First-principles data

Sc5SbAs3S (Imm2) / PBEsol / DOS within ~0.4 eV of E_F: 0.247 states/eV per atom / Sc5As4S–Sc5Sb4S mixing energy (Immm endmembers as reference): 22.08 meV per atom
Ir2CuZn5 (#139), neutral iridium-on-copper antisite, 32-atom cell / vdW-DF-C09 / DOS within ~0.4 eV of E_F: 0.337 states/eV per atom
Zr2Pt3NiSi4 (#115), neutral silicon vacancy (site 2 of 3), 40-atom cell / PBEsol / DOS within ~0.4 eV of E_F: 0.491 states/eV per atom
ScInTe2 (#160), substitutional arsenic on the tellurium site (site 1 of 2), 1 in 14 / r2SCAN+SOC / DOS within ~0.4 eV of E_F: 0.125 states/eV per atom
MgRu4FeGa2 (#123) / r2SCAN (remark: not the ground state) / DOS within ~0.4 eV of E_F: 0.776 states/eV per atom / DOS spin polarization near E_F: 18.87 % / highest spin moment of any atom: 2.684 μ_B
MnFe2Ni2 (#166), substitutional ruthenium on the iron site, 1 in 14 / HSE06 / DOS within ~0.4 eV of E_F: 0.283 states/eV per atom / DOS spin polarization near E_F: -11.08 % / highest spin moment of any atom: 4.009 μ_B
La2Pd2Si3Ge (#38) / SCAN+rVV10 / DOS within ~0.4 eV of E_F: 0.364 states/eV per atom
tetragonal CrB (I41/amd) / PBEsol / DOS within ~0.4 eV of E_F: 0.623 states/eV per atom
ScNbCo4 (#216), neutral oxygen in an interstitial position, 24-atom cell / r2SCAN / DOS within ~0.4 eV of E_F: 1.166 states/eV per atom
Ba2ScRuO6 (Fm-3m) / PBEsol (remark: not the ground state) / DOS within ~0.4 eV of E_F: 0.289 states/eV per atom / DOS spin polarization near E_F: 36.52 % / highest spin moment of any atom: 1.471 μ_B [experiment: ordered moment 2.04 μB (for Ru, 3 K, neutron powder diffraction)]
LaIr2SnSb (#67), substitutional indium on the tin site, 1 in 6 / r2SCAN+SOC / DOS within ~0.4 eV of E_F: 0.570 states/eV per atom
Cd6SSe5 (Cmmm), neutral H interstitial, 24-atom cell / LAK / DOS within ~0.4 eV of E_F: 0.067 states/eV per atom
HfTi2C (#65), neutral oxygen in an interstitial position, 36-atom cell / SG4 / DOS within ~0.4 eV of E_F: 0.786 states/eV per atom
hexagonal pentatitanium trisilicide, substitutional carbon on the silicon site, 16.7% C / PBEsol / DOS within ~0.4 eV of E_F: 0.692 states/eV per atom
Ba4CaZn (#123) / HSE06 / DOS within ~0.4 eV of E_F: 1.137 states/eV per atom
ordered NbW0.5Mo0.5 (#216), neutral niobium vacancy (next to 4 Nb and 4 W), 32-atom cell / PBEsol / DOS within ~0.4 eV of E_F: 0.728 states/eV per atom
ScNbC2 (#194), substitutional tungsten on the scandium site, 1 in 8 / r2SCAN / DOS within ~0.4 eV of E_F: 0.337 states/eV per atom
Ni3Ga2Al (#164) / r2SCAN+SOC / DOS within ~0.4 eV of E_F: 0.433 states/eV per atom
ScCoGa3 (#221), substitutional lithium on the gallium site (14-fold site), 1 in 18 / HISS / DOS within ~0.4 eV of E_F: 0.281 states/eV per atom
Sc2Se (#164), substitutional tellurium on the selenium site, 1 in 9 / HSE06 / DOS within ~0.4 eV of E_F: 0.826 states/eV per atom
Mg2Hf2Pt3 (#166), substitutional tantalum on the hafnium site, 1 in 8 / r2SCAN / DOS within ~0.4 eV of E_F: 0.443 states/eV per atom
Nb3Si2 (#127) / LDA / DOS within ~0.4 eV of E_F: 0.608 states/eV per atom
ordered Sn0.125Ge0.75Si0.125 (#8), neutral germanium vacancy (site 10 of 12), 48-atom cell / PBEsol (remark: doubtful: it relaxed to a cell whose proportions differ from the given one's by over 8%) / DOS within ~0.4 eV of E_F: 0.143 states/eV per atom
V7Pd (#139), neutral vanadium vacancy (next to 4 Pd and 10 V), 32-atom cell / HSE06 / DOS within ~0.4 eV of E_F: 0.766 states/eV per atom
ZrTiPd2Cu2In2 (#115), substitutional scandium on the zirconium site, 1 in 4 / r2SCAN / DOS within ~0.4 eV of E_F: 0.469 states/eV per atom
NbWMoSe6 (#8), substitutional nitrogen on the selenium site (site 3 of 6), 1 in 18 / r2SCAN+D3(BJ) / DOS within ~0.4 eV of E_F: 0.379 states/eV per atom
Zr3Ta5C8 (#12), neutral tantalum vacancy (site 3 of 3), 48-atom cell / PBEsol / DOS within ~0.4 eV of E_F: 0.295 states/eV per atom
La2ScIr4Sb3 (C222), Ag substituting for Ir (site 1 of 3), 1 in 12 / r2SCAN+rVV10 / DOS within ~0.4 eV of E_F: 0.580 states/eV per atom
trilayer nickelate La438, substitutional lead on the nickel site (site 2 of 2), 1 in 6 / r2SCAN+rVV10 / DOS within ~0.4 eV of E_F: 0.092 states/eV per atom / DOS spin polarization near E_F: 32.09 % / total spin moment per cell: 3.996 μ_B / highest spin moment of any atom: 0.877 μ_B
HfTaNbN3 (#156) / HSE06 / DOS within ~0.4 eV of E_F: 0.213 states/eV per atom
RuBiPb (#43) / r2SCAN / DOS within ~0.4 eV of E_F: 0.664 states/eV per atom / G_H: 36.70 GPa / aggregate Young's modulus Y (VRH): 95.49 GPa / ν_H: 0.301 / longitudinal wave velocity of the polycrystalline aggregate: 3.315 km/s / polycrystalline transverse sound velocity: 1.768 km/s
dicalcium nitride (Ca2N) (#166), substitutional phosphorus on the nitrogen site, 1 in 16 / LDA / DOS within ~0.4 eV of E_F: 0.330 states/eV per atom